Simulation summary

When the (10-10) facet of Ti3Cu4Si2 [P-62m] (15.7 Å film) is calculated with GGA-PBEsol, the specific surface energy is 2.47 J/m2.
When NbV3Te8 [R-3m] is calculated with r2SCAN+rVV10, the density of electronic states g(E) within roughly 0.4 eV on either side of the Fermi level is 0.595 states/eV per atom, the spin polarization near the Fermi level is 49.09 % and the maximum local spin moment is 1.702 Bohr magnetons.
When the (110) facet of CuAlGe [F-43m] (6.1 Å film) is calculated with r²SCAN, the specific surface energy is 1.11 J/m2.
When a neutral Ti vacancy (site 2 of 2) in Ti3InS6 [P-3m1] (30-atom cell, from the pure elements) is calculated with rVV10, the formation energy is 3.63 eV.
We ran HSE06 on the (001) surface of CoSn4 [I41/acd] (5.8 Å film) and found that its theoretical electronic band gap is 0.00 eV.
We ran mBEEF on V substituting for Ti in ZnTiN2 [Pna21] (1 in 8) (remark: doubtful: it includes the strain energy of another functional's geometry) and found that its substitution energy is 1.91 eV.
We ran HSE06 on the (100) facet of NbNiSi2 [P4/nmm] (5.3 Å film) (remark: doubtful) and found that its work function Φ is 4.61 eV.
We ran PET-MAD-S 1.6 (machine-learned potential) on a neutral Zn antisite on the Te site (ZnTe) (site 3 of 4) in Cd5Zn2Se3Te4 [P1] (28-atom cell, from the pure elements) and found that its formation energy is 3.39 eV.
When the (110) facet of Pt4Pd5Zn [Pmmm] (6.7 Å film) is calculated with HSE06, the theoretical electronic band gap is 0.00 eV.
When BeZnHg3Te5 [Pm] is calculated with GGA-PBEsol, the spectral reflectance at 589 nm is 38.98 %, the 589 nm refractive index is 3.588, the imaginary part of the refractive index at 589 nm is 1.572, the 193 nm refractive index is 1.184 and the imaginary part of the refractive index at 193 nm is 2.217.
We ran GGA-PBEsol on Mo-site Ta (TaMo) in MoPd6Al [P4/mmm] (1 in 4) and found that its density of electronic states g(E) within roughly 0.4 eV on either side of the Fermi level is 0.591 states/eV per atom, its spin polarization near the Fermi level is 16.36 %, its total spin magnetic moment of the cell is 2.238 Bohr magnetons and its maximum local spin moment is 0.676 Bohr magnetons.
When MoPt2Se2S3Te [P1] is calculated with rev-vdW-DF2, the E_form is -0.36 eV/atom.
When Ni-site Co (CoNi) (next to 2 Ag, 4 Cu, 4 Ni and 2 Sn) in Ni8AgCu4Sn3 [Pmmm] (1 in 16) is calculated with GGA-PBEsol, the density of electronic states g(E) within roughly 0.4 eV on either side of the Fermi level is 0.537 states/eV per atom.
We ran AM05 on HfV2O6 [C2/m] and found that its maximum local spin moment is 0.971 Bohr magnetons.
We ran r2SCAN+SOC on Te-site I (ITe) in Sc10Sb3Te3 [P-62m] (1 in 6) and found that its density of electronic states g(E) within roughly 0.4 eV on either side of the Fermi level is 0.762 states/eV per atom.
We ran r2SCAN+rVV10 on a neutral Sr antisite on the Y site (SrY) (6-fold site) in ordered Sr0.5Ca0.5Y2S4 [R3m] (28-atom cell) and found that its total spin magnetic moment of the cell is 1 Bohr magnetons and its maximum local spin moment is 0.155 Bohr magnetons.
When the (010) facet of SrBiO2Cl [P21/m] (8.4 Å film) is calculated with HSE06, the theoretical electronic band gap is 4.41 eV. Experimentally, bulk SrBiO2Cl (Cmcm) has a band gap of 3.5 eV (powder).
We ran r²SCAN on Cd2Hg2STe3 [Cm] and found that its shortest interatomic distance is 2.535 Å.
When MoCr8 [I4/mmm] is calculated with GGA-PBEsol (remark: without LO-TO splitting), the highest-frequency Γ mode without LO–TO splitting is 359 cm-1.
We ran HSE06 on ordered FeGa0.2Al0.8 [P4/mmm] (remark: doubtful: it includes the strain energy of another functional's geometry) and found that its E_form is 0.13 eV/atom.
When GaPOS3 [P1] is calculated with GGA-PBEsol, the bulk modulus B is 26 GPa.
We ran GGA-PBEsol on a thin film exposing the (100) face of CdCoOS (about 11 Å thick (on the ordered crystal's own axes), with Pb for the outermost Cd) (remark: doubtful: the cells may differ in a second way, such as a distortion that only some of them made, so their differences needn't come from the stated change) and found that its magnetization M is 0.48 μ_B/atom.
We ran HSE06 on a thin film exposing the (110) face of TaNbVW (about 11 Å thick, with Hf for the outermost Nb) and found that its theoretical electronic band gap is 0.00 eV.
We ran HSE06 on the (100) facet of Ti2Co2Cu [P4/mbm] (13.3 Å film) (remark: doubtful: it includes the strain energy of another functional's geometry) and found that its specific surface energy is 2.30 J/m2.
We ran r²SCAN on a thin film exposing the (010) face of VNi2Ge (about 8 Å thick (on the ordered crystal's own axes), with Pt for the outermost Ni) and found that its work function Φ is 4.80 eV.
When S-site Bi (BiS) in chalcopyrite CuAlS2 (1 in 16) is calculated with GGA-PBEsol (remark: doubtful), the total spin magnetic moment of the cell is 0.105 Bohr magnetons and the maximum local spin moment is 0.021 Bohr magnetons.
When Ag-site In (InAg) (4-fold site) in Sr2Ag3ZnAl4 [C222] (1 in 9) is calculated with AM05, the substitution energy is -0.07 eV.
When HfTaS2Te2 [P3m1] is calculated with r2SCAN+D3(BJ), the density of electronic states g(E) within roughly 0.4 eV on either side of the Fermi level is 0.425 states/eV per atom.
When a thin film exposing the (11-20) face of LiYbPb (about 10 Å thick, with Au for the outermost Li) is calculated with GGA-PBEsol, the average nearest-neighbour interatomic distance is 2.863 Å, the thickness excluding van der Waals radii is 7.843 Å and the first-neighbor distance from a substitutional site to the film's host atoms is 2.840 Å.
We ran HSE06 on neutral interstitial Ne (Ne_i) in Pd2SnSe3 [P-3] (36-atom cell) and found that its density of electronic states g(E) within roughly 0.4 eV on either side of the Fermi level is 0.419 states/eV per atom.
We ran r2SCAN+rVV10 on Bi substituting for Te (4-fold site) in Ca2NiTe4O10Cl2 [P-1] (1 in 8) and found that its substitution energy is 0.42 eV.
When the (11-20) facet of Co4PdNi [P-6m2] (6.3 Å film) is calculated with r²SCAN, the magnetization M is 1.46 μ_B/atom.